Task: estimate the r2SCAN+U+rVV10 result for Cs4MnSb2Cl12 (R-3m).
Answer: formation energy per atom -1.74 eV/atom

Q: What does DFT-r2SCAN give for ScB2 (Fd-3m)?
A: The ρ_calc is 3.87 g cm⁻³, the ΔE vs. competing phases is 962 meV per atom, the atomisation energy per atom is 5.41 eV/atom and the N(E_F) is 0.27 per eV per atom.
In the lab, ScB2 (hexagonal, P6/mmm) shows a density of 3.67 g/cm³ (theoretical density).

Q: What does DFT-r2SCAN give for orthorhombic Gd3Si2H4 (Cmmm, no. 65)?
A: The atomic volume is 14.5 Å^3/atom.

Task: estimate the r2SCAN+D4 result for IrBr3 (R-3).
Answer: formation energy per atom -0.39 eV/atom
In the lab, IrBr3 (C2/m) shows a formation enthalpy of -177.8 kJ/mol (298.15 K).

Task: estimate the DFT-r2SCAN result for La2O2Te (P-3m1).
Answer: formation energy per atom -3.19 eV/atom

Q: What does DFT-r2SCAN give for orthorhombic CaSi2B2O8 (Pnma, no. 62)?
A: The atomic volume is 10.5 Å^3/atom.
In experiments on it, the volume is 10.45 Å³/atom (298 K, diffraction).

Q: What does r2SCAN+rVV10 give for tetragonal CsBaSb (P4/nmm, no. 129)?
A: The formation energy per atom is -0.97 eV/atom.

Task: estimate the DFT-PBE result for NaSrAu2 (Cmcm) (no spin).
Answer: formation energy per atom -0.52 eV/atom

Q: What does PBE0 give for BeP2O6 (Ibam)?
A: The calculated E_g is 8.48 eV.

Q: What does r2SCAN+U give for orthorhombic CaFe3O5 (Cmcm, no. 63)?
A: The shear modulus μ is 80.2 GPa and the elastic modulus is 208 GPa.

Q: What does r2SCAN+U give for FeO(SeO4) (P4/n)?
A: The ρ_calc is 4.49 g cm⁻³ and the N(E_F) is 0.24 per eV per atom.

Q: What does r2SCAN+rVV10 give for orthorhombic CsPO3 (Pbcm, no. 57)?
A: The calculated minimum direct band gap is 5.61 eV.